With PBEsol, we obtain for monoclinic CuAlSSe (No. 9) a formation enthalpy of -0.72 eV/atom.
With AFQMC, we obtain for MgTe (F-43m) a cell volume per atom of 33.4 Å^3/atom. As measured, MgTe (P63mc) has a volume of 32.42 Å³/atom (diffraction).
With r²SCAN+rVV10, we obtain for monoclinic MnCoNi2Te8 (No. 12) (remark: not the ground state) a formation enthalpy of -0.25 eV/atom.
Calculations on monoclinic Sr2Cu2ZrSe5 (No. 12) with HSE06 yield a calculated bandgap of 0.66 eV.
Calculations on hexagonal Ti2Sn (No. 194) with HSE06 yield a calculated bandgap of 0.00 eV.
With PET-MAD-S 1.6 (machine-learned potential), we obtain for hexagonal ZnSe (zinc monoselenide) (No. 181) a highest zone-center phonon frequency of the computed cell of 228.5 cm^-1.
Calculations on tetragonal HfZrAuZn (No. 99) with PET-OMat-S (machine-learned potential) yield a cell volume per atom of 19.2 Å^3/atom.
With HSE06, we obtain for tetragonal ordered Ba0.8Ca0.2O (No. 87) a Debye characteristic temperature from elastic data of 327.0 K.
With PBEsol, we obtain for InP (indium monophosphide) (+3.6% shear, axes [110] and [001]) (remark: doubtful) a lattice thermal conductivity (κxx + κyy + κzz)/3 at room temperature of 58.00 W/mK and an average κL at room temperature (isotopically pure) of 58.54 W/mK. As measured, InP (F-43m) has a thermal conductivity of 0.68 W/(cm K), or 68 W/(m K) (300 K, n-type).
Calculations on Heusler YAu2In (No. 225) with WC yield a density of states N(E) averaged over approximately EF ± 0.2 eV of 0.408 states/eV per atom.
Calculations on cubic HfRhCuAl (No. 216) with PBEsol (remark: without LO-TO splitting) yield a top zone-centre optical mode of 260 cm^-1.
Calculations on rhombohedral Na4SrP2 (No. 166) with HSE06 yield a density ρ of 2.410 g/cm^3, an average distance from each atom to its closest neighbor of 2.914 angstrom, a lattice parameter along the a axis of 4.829 angstrom, a unit-cell parameter c of 24.71 angstrom and an average distance from the Sr site to its 14 nearest neighbors of 3.380 angstrom.
With r²SCAN, we obtain for rhombohedral BiTlF6 (No. 148) (remark: doubtful: it relaxed to a cell whose proportions differ from the given one's by over 8%) a minimum optical phonon frequency ω_min at the Γ point (imaginary modes negative) of 60.93 cm^-1, an average electronic part of the relative permittivity of 2.898 and a direction-averaged n(0) of 1.702.
With r²SCAN, we obtain for Cs2CuAuCl6 (I4/mmm) a formation enthalpy of -1.34 eV/atom.
With PBEsol, we obtain for orthorhombic NiAlGa (No. 38) (lattice fixed to that of NiZnGa) a density of states N(E) averaged over approximately EF ± 0.2 eV of 0.375 states/eV per atom.
With SevenNet-0+D3(BJ) (machine-learned potential), we obtain for monoclinic ordered Mg0.25Cd0.25Zn0.5Te0.5S0.5 (No. 8) a cell volume per atom of 25.8 Å^3/atom.